Formula  Space group  Case  Theory  Remark  Result  measured
TlFe2Te3  Cmcm, No. 63  up-down-up-down spin configuration  MS0  -  density of states N(E) averaged over approximately EF ± 0.4 eV 0.410 states/eV per atom; maximum local spin moment 2.634 μ_B  -
MnF2  P4/nbm, No. 125  -  DFT (r2SCAN)  -  maximum local spin moment 4.640 μ_B  MnF2 (rutile, P42/mnm): ordered moment 5 μB (for Mn)
Mg2Ca2SiGe  Pmc2_1, No. 26  -  r²SCAN+D3(BJ)  -  mean atomic volume 23 Å³ per atom  -
PtGeO2  P4/nmm, No. 129  -  vdW-DF-cx  -  density of states N(E) averaged over approximately EF ± 0.2 eV 0.679 states/eV per atom  -
CdBa3O4  Cmmm, No. 65  keeping the Ba3SrO4 lattice  revM11  -  theoretical E_gap 7.8 eV  -
CO2  Pnma, No. 62  -  rev-vdW-DF2  -  mean atomic volume 14 Å³ per atom  CO2 (Pa-3): volume 14.82 Å³/atom (150 K, diffraction)
GaB4N3P2  R3m, No. 160  -  DFT (r2SCAN)  -  mean atomic volume 9 Å³ per atom  -
AsAl2CNO  R-3m  -  MACE-MPA-0+D3(BJ) (machine-learned potential)  -  mean atomic volume 11 Å³ per atom  -
Hg2SSe  R3m, No. 160  R3m-ordered, unlike-pair fraction 38%  PET-OMat-S (machine-learned potential)  -  E_form -0.2 eV per atom  -
Li4AlGa3O8  P1  -  hybrid DFT (HSE06)  -  theoretical E_gap 5.5 eV  -
Co4IrTa  F-43m, No. 216  -  MACE-MPA-0 (machine-learned potential)  -  aggregate compressional wave velocity VP 5.290 km/s; speed of sound (shear waves, polycrystal) 2.749 km/s; Debye temperature derived from elastic moduli 395.2 K  -
InRhNbLi  F-43m, No. 216  -  DFT-PBEsol  -  E_form -0.4 eV per atom  -
CdPbF4  C2/m, No. 12  keeping the PbCuF4 lattice  DFT (r2SCAN)  -  mean distance to the closest neighbouring atom 2.252 Å; average distance from the Cd site to its 4 nearest neighbors 2.209 Å  -
Sc3O  P6_322, No. 182  biaxially strained by +0.5% in the (0001) plane  rSCAN  -  density of states N(E) averaged over approximately EF ± 0.2 eV 1.266 states/eV per atom  -
Pd2CaSrO6  Amm2, No. 38  -2.4% [010] uniaxial strain, lateral dimensions fixed  LAK  -  directionally averaged hole effective mass (harmonic mean) 2.159 m₀  -
PtLaGeSi  Cmcm, No. 63  -  optB86b-vdW  -  mean atomic volume 20 Å³ per atom  -
C10H10Cl2HgN6O2  P-1, No. 2  -  GW (G0W0 from PBE)  -  theoretical lowest direct bandgap 4.990 eV  -
Pt2Zr2Se5Te3  Pm, No. 6  uniaxial [100] strain of +0.8%  DFT (LDA)  -  density of states N(E) averaged over approximately EF ± 0.4 eV 0.291 states/eV per atom  -
Pb4La3  Immm, No. 71  -  hybrid DFT (HSE06)  -  mean atomic volume 34 Å³ per atom  -
Ag2Mn3  I4/mmm, No. 139  -  DFT-PBEsol  doubtful  elastic tensor component C13 90.44 GPa; elastic tensor component C33 182.3 GPa; elastic tensor component C44 66.57 GPa; maximum local spin moment 2.815 μ_B; νH 0.295; aggregate compressional wave velocity VP 4.749 km/s  -
AgHf2  Cmmm, No. 65  -  DFT-PBEsol  -  theoretical E_gap 0.0 eV  -
Al4Ni2WTi  Pmm2, No. 25  -  DFT (r2SCAN)  -  theoretical E_gap 0.0 eV  -
AuCl3  P21/c  +3% biaxial strain in the (001) plane  r²SCAN+D3(BJ)  -  mean atomic volume 27 Å³ per atom  unstrained AuCl3 (P21/c): volume 26.81 Å³/atom (diffraction)
ZrMoTiS3Se3  R3, No. 146  -  TASK  -  total magnetic moment per atom 0.2 μB per atom  -